Calculated properties

Mn3IrRhSe8 (Cm), at 4 GPa by r2SCAN meta-GGA (remark: not the ground state; doubtful: this method may have relaxed the cell to another structure than the given one) => average volume per atom 20.1 Å^3/atom
L12 TiCo3, +0.75% uniaxial strain along [111] by r2SCAN meta-GGA (remark: doubtful) => average volume per atom 11.6 Å^3/atom [experiment: unstrained TiCo3 (Pm-3m): volume 11.38 Å³/atom (diffraction)]